NaSn5 (P-421m): theory against experiment

### Lattice constant a
| source | value | notes |
|---|---|---|
| r2SCAN meta-GGA | 6.337 Å | calculated |
| DFT (PBEsol) | 6.313 Å | calculated |
| lab | 6.285 Å | - |

### Lattice constant c
| source | value | notes |
|---|---|---|
| r2SCAN meta-GGA | 8.895 Å | calculated |
| DFT (PBEsol) | 8.718 Å | calculated |
| lab | 8.794 Å | - |